Simulation summary

LiMgAlF<sub>6</sub> (R3) by r²SCAN -> V/N 10.9 Å³/atom
L21 Ni<sub>2</sub>HfAl by r²SCAN -> V/N 13.8 Å³/atom
YbAu<sub>4</sub> (I4/m) by r²SCAN+rVV10 -> V/N 18.7 Å³/atom; vs experiment: volume = 18.13 Å³/atom (diffraction)
CuFe<sub>2</sub>S<sub>6</sub> (P2<sub>1</sub>2<sub>1</sub>2) by r²SCAN+rVV10 -> V/N 14.3 Å³/atom
Ir7Al (Fm-3m) by r²SCAN -> V/N 14.1 Å³/atom
RbLaSe<sub>2</sub> (R-3m) by r²SCAN+rVV10 -> V/N 33.6 Å³/atom; vs experiment: volume = 33.60 Å³/atom (153 K, diffraction)
NaNb<sub>2</sub>O<sub>4</sub> (Pmm2) by r²SCAN -> V/N 12.9 Å³/atom
BaTc<sub>4</sub>Si<sub>2</sub> (Cmmm) by GGA-PBE -> V/N 19.2 Å³/atom
Sr<sub>3</sub>GeO<sub>5</sub> (P6<sub>3</sub>mc) by r²SCAN -> V/N 16.6 Å³/atom
thallium(I) molybdate (C2) by r²SCAN -> V/N 19.5 Å³/atom; vs experiment: Tl2MoO4 (P-3m1): volume = 19.68 Å³/atom (350 K, diffraction)
Pd8Sb (I4/mmm) by r²SCAN -> V/N 15.4 Å³/atom
K<sub>4</sub>CdAs<sub>2</sub> (R-3m) by r²SCAN -> V/N 38.4 Å³/atom; vs experiment: volume = 38.42 Å³/atom (diffraction)
B2 ZrIr by GGA-PBE -> V/N 18.1 Å³/atom; vs experiment: volume = 18.26 Å³/atom (diffraction)
CdAl<sub>2</sub>Te<sub>4</sub> (I-42m) by r²SCAN -> V/N 32.8 Å³/atom
AgMg<sub>2</sub>InTe<sub>4</sub> (I-4) by r²SCAN -> V/N 33.9 Å³/atom
ZnF2 (P-3m1) by r²SCAN+rVV10 -> V/N 11.8 Å³/atom; vs experiment: ZnF2 (P42/mnm): volume = 11.56 Å³/atom (293 K, diffraction)
Y<sub>2</sub>HfS<sub>5</sub> (Pnma) by r²SCAN -> V/N 20.3 Å³/atom; vs experiment: volume = 19.96 Å³/atom (diffraction)
bismuth tribromide (C2/m) by r²SCAN+rVV10 -> V/N 35.3 Å³/atom; vs experiment: volume = 36.37 Å³/atom (diffraction)
Co<sub>2</sub>AlSi<sub>2</sub> (P-3m1) by r²SCAN -> V/N 12.0 Å³/atom
boron oxyfluoride (Pca2<sub>1</sub>) by r²SCAN+D4 -> V/N 9.2 Å³/atom
Mo9Ge (P4/nmm) by r²SCAN -> V/N 15.5 Å³/atom
BaAc<sub>2</sub>Pd<sub>3</sub> (Cmcm) by r²SCAN+rVV10 -> V/N 28.5 Å³/atom
BaCu (P6<sub>3</sub>/mmc) by r²SCAN -> V/N 35.9 Å³/atom
KTl<sub>3</sub>UO<sub>5</sub> (P2<sub>1</sub>/m) by r²SCAN -> V/N 19.6 Å³/atom
NbPt<sub>5</sub>P (P4/mmm) by GGA-PBEsol -> V/N 15.3 Å³/atom
Li2ZnGeO4 (I-4) by r²SCAN+rVV10 -> V/N 10.7 Å³/atom
YPd<sub>3</sub>H (Pm-3m) by r²SCAN+rVV10 -> V/N 14.0 Å³/atom
Lu<sub>2</sub>HgS<sub>4</sub> (P-1) by r²SCAN+rVV10 -> V/N 24.5 Å³/atom
Mg<sub>2</sub>Ni<sub>3</sub>P (R-3m) by r²SCAN -> V/N 12.6 Å³/atom
Hf3P2 (Pnma) by r²SCAN -> V/N 17.9 Å³/atom; vs experiment: volume = 17.84 Å³/atom (293 K, diffraction)
NiAuSb2 (P-3m1) by r²SCAN -> V/N 20.4 Å³/atom
CsC<sub>2</sub> (P6<sub>3</sub>/mmc), non-spin-polarized by r²SCAN+rVV10 -> V/N 28.2 Å³/atom